Simulation summary

- MgSn3Cd2O6 (P4mm), at 3 GPa: rev-vdW-DF2 electron effective mass m* 1.27 m0
- TiNiSi (P-62m): PET-OMat-S (machine-learned potential) enthalpy of formation -0.79 eV atom⁻¹
- PbSi2 (I-4m2): DFT-PBEsol (remark: doubtful) D(E) averaged from about 0.2 eV below to about 0.2 eV above EF 0.078 states/eV per atom
- Ru4SiPb (P-6m2): DFT-PBEsol D(E) averaged from about 0.2 eV below to about 0.2 eV above EF 1.460 states/eV per atom, near-EF spin polarization -24.34 %, maximum site-projected spin moment 0.472 Bohr magnetons
- Pb2LaIrO6 (R-3): DFT-PBE volume per atom 15.5 Å^3/atom
- PdNi3In2 (P-6m2), -1.5% biaxial strain in the (0001) plane: DFT-PBEsol volume per atom 15.5 Å^3/atom
- EuCuP2 (Pnma): PBE+U volume per atom 19.3 Å^3/atom
- W4GaSe8 (F-43m), on the lattice of W4GaS8: DFT (LDA) (remark: doubtful: the average over energy may be far from the value at the Fermi level itself, and can even change the other way) D(E) averaged from about 0.4 eV below to about 0.4 eV above EF 0.372 states/eV per atom
- TiSn3S8 (Cmmm), at 1.5 GPa: rev-vdW-DF2 computed band gap 0.00 eV
- Mg3Zn3Ga4N8 (C2), on the lattice of Mg3Zn3Al4N8: PBE0 computed band gap 3.32 eV
- Fe2SnSi (P-6m2): revTPSS D(E) averaged from about 0.4 eV below to about 0.4 eV above EF 0.768 states/eV per atom, near-EF spin polarization -39.84 %, maximum site-projected spin moment 1.513 Bohr magnetons
- Cu2Al2SSe3 (C2): PET-OMat-S (machine-learned potential) enthalpy of formation -0.67 eV atom⁻¹
- cobalt monophosphide (Fm-3m): LAK (remark: doubtful: it includes the strain energy of another functional's geometry) enthalpy of formation 0.25 eV atom⁻¹; vs measured: CoP (Pnma): formation enthalpy = -0.737 eV/atom (298 K)
- Mg2AsCl (P3m1), -1.2% biaxial strain in the (0001) plane: DFT-PBEsol lowest optical-branch frequency at the BZ center (negative for an imaginary mode) 75.08 1/cm
- Co3NiSi4 (R3), -3% biaxial strain in the (0001) plane: GFN1-xTB (tight binding) total energy per atom referenced to zero strain 15.95 meV atom⁻¹, average in-plane stress (σxx + σyy)/2 (tensile > 0) -7.289 GPa
- Ti2WGe6 (C222): DFT-r2SCAN length of lattice vector a 4.891 Å, b 8.478 Å, lattice constant c 6.704 Å, D_calc 8.545 g cm⁻³, average nearest-neighbor distance 2.633 Å, shortest W nearest-neighbour distance 2.654 Å
- rock-salt indium nitride (Fm-3m): DFT-r2SCAN Hill-averaged Poisson ratio 0.253, longitudinal sound speed in the polycrystalline material 6.266 km/s, aggregate shear-wave velocity VS 3.601 km/s, θD from the mean sound velocity 511.6 K; vs measured: InN (wurtzite, P63mc): Debye temperature = 660 K (calorimetric, calorimetry)
- LiPd2Sn (Fm-3m): DFT (LDA) enthalpy of formation -0.65 eV atom⁻¹
- InBP2 (P-6m2): PET-MAD-S 1.6 (machine-learned potential) (remark: doubtful: it includes the strain energy of another functional's geometry) enthalpy of formation 0.91 eV atom⁻¹
- Ti2AlCu (P4mm), on the lattice of Ti2CoCu: DFT-PBEsol basal-plane resistivity scaling figure of merit (ρ0λ) 10.36 10⁻¹⁶ Ω m², ρλ along the c-axis 9.409 10⁻¹⁶ Ω m²
- Fe2CoPt (Cmcm): PET-OMat-S (machine-learned potential) lowest optical-branch frequency at the BZ center (negative for an imaginary mode) 65.42 1/cm
- rhombohedral aluminum carbide, +1.5% biaxial strain in the (0001) plane: DFT-PBEsol total energy per atom referenced to zero strain 6.680 meV atom⁻¹, average in-plane stress (σxx + σyy)/2 (tensile > 0) 6.064 GPa
- Li5SbO5 (C2/m): HSE06@PBE computed band gap 4.58 eV
- Ba2ZrTiO6 (P4mm), -1% biaxial strain in the (110) plane: DFT-PBEsol lowest optical-branch frequency at the BZ center (negative for an imaginary mode) 90.24 1/cm
- In3GaO6 (R3), -3% biaxial strain in the (0001) plane: DFT-PBE average in-plane stress (σxx + σyy)/2 (tensile > 0) -10.34 GPa
- CdHfO3 (C2/m): DFT-PBE computed band gap 2.41 eV
- silver nitrate (R3m): GW (G0W0 from PBE) computed lowest direct band-gap energy E_dir 4.439 eV
- Pb2SSe (R-3m), at 1 GPa: DFT (LDA) volume per atom 25.3 Å^3/atom
- Ti6InPb (P-6m2), -3% biaxial strain in the (11-20) plane, other dimensions held: DFT (LDA) total energy per atom referenced to zero strain 33.69 meV atom⁻¹, average in-plane stress (σxx + σyy)/2 (tensile > 0) -10.06 GPa
- In3Al (P4/mmm): optB86b-vdW volume per atom 24.3 Å^3/atom
- 2H-copper aluminum oxide: DFT-r2SCAN volume per atom 9.9 Å^3/atom; vs measured: volume = 9.99 Å³/atom (diffraction)
- zinc-blende germanium carbide (F-43m), +2% biaxial strain in the (001) plane: DFT-PBEsol static relative permittivity 11.3